First-principles data

We ran PW91 on the (010) surface of Li2SbNbO6 (space group Amm2) (10.0 Å film) and found that its ionization energy is 7.48 eV. When the (100) surface plane of lautite (CuAsS) (film thickness 11.2 Å) is calculated with DFT-LDA, the ionization energy is 4.54 eV. We ran DFT (PBE) on the (101) ordered Sr0.5Ba0.5H2 surface (space group P4/mmm, no. 123) (film thickness 14.1 Å) and found that its ionization energy is 4.03 eV. When the (11-20) SnPbSTe surface (space group R3m, no. 160) (film thickness 8.8 Å) is calculated with PW91, the ionization energy is 4.62 eV. When the (110) B1 PbTe surface (film thickness 18.2 Å) is calculated with DFT-LDA, the ionization energy is 4.92 eV. Experimentally, PbTe (Fm-3m) has an ionisation energy of 4.9 eV (photoemission threshold). We ran HSE06@PBE on the (11-20) ordered In0.5Ga0.5N surface (space group R3m, no. 160) (film thickness 10.1 Å) and found that its ionization energy is 6.03 eV. We ran r2SCAN meta-GGA on the (0001) SnO2 surface (space group P3121, no. 152) (film thickness 6.3 Å) and found that its ionization energy is 8.17 eV. In experiments on SnO2 (rutile, P42/mnm), the ionisation energy is 8.5 eV. We ran DFT (PBE) on the (11-20) ordered Sn0.25Si0.25Ge0.5 surface (space group R3m, no. 160) (H-terminated 4.2 Å slab) and found that its ionization energy is 5.01 eV. We ran DFT (PBE) on the (10-10) R8 Ge surface (space group R-3, no. 148) (H-terminated 3.6 Å slab) and found that its ionization energy is 5.30 eV. When the (11-20) HgCd2S2Te surface (space group P3m1, no. 156) (film thickness 4.3 Å) is calculated with SCAN, the ionization energy is 5.85 eV. When the (11-20) CuPt-ordered GaP0.5As0.5 surface (film thickness 5.8 Å) is calculated with HSE06@PBE, the ionization energy is 5.53 eV. When the (10-10) surface of wurtzite GaAs (space group P63mc) (13.9 Å film) is calculated with DFT (PBEsol), the ionization energy is 4.90 eV. In the lab, GaAs (phase not stated) shows an ionisation energy of 5.47 eV (photothreshold). We ran DFT (PBEsol) on the (100) InScYN3 surface (space group C2/m, no. 12) (film thickness 9.8 Å) and found that its ionization energy is 3.29 eV. We ran DFT-LDA on the (10-10) AlInO3 surface (space group P63/mmc, no. 194) (film thickness 8.5 Å) and found that its ionization energy is 6.07 eV. When the (11-20) Al3NPAs surface (space group P3m1, no. 156) (film thickness 3.7 Å) is calculated with DFT (PBEsol), the ionization energy is 5.59 eV. When the (100) AlKF4 surface (space group I-4m2, no. 119) (film thickness 7.3 Å) is calculated with r2SCAN+rVV10, the ionization energy is 9.57 eV. We ran DFT-LDA on the (11-20) In2SiS surface (space group R3m, no. 160) (film thickness 4.3 Å) and found that its ionization energy is 5.36 eV. We ran DFT (PBEsol) on the (111) cubic Rb2Se surface (film thickness 4.6 Å) and found that its ionization energy is 3.05 eV. We ran r2SCAN meta-GGA on a 2D sheet of ordered In0.5Ga0.5Se (remark: doubtful) and found that its ionization energy is 5.52 eV. When a 2D sheet of ordered GeSe0.5Te0.5 (space group P21/m, no. 11) (1 layer thick) is calculated with rev-vdW-DF2, the ionization energy is 4.48 eV. When the (001) surface of rutile TiO2 (space group P42/mnm) (5.9 Å film) is calculated with DFT (PBEsol), the ionization energy is 6.86 eV. In experiments on the (001) surface of TiO2 (P42/mnm), the ionisation energy is 7.36 eV (single crystal, (001) face, photoelectron spectroscopy). We ran LAK on the (100) AlIn2Sb3 surface (space group I-4m2, no. 119) (film thickness 9.1 Å) and found that its ionization energy is 4.79 eV. We ran HSE06@PBE on a 2D sheet of MoWS2Te2 (space group Cm, no. 8) (1 layer thick) and found that its ionization energy is 5.15 eV. We ran HSE06 hybrid DFT on the (11-20) ordered Si0.5Ge0.25Sn0.25 surface (space group R3m, no. 160) (H-terminated 8.2 Å slab) and found that its ionization energy is 4.96 eV.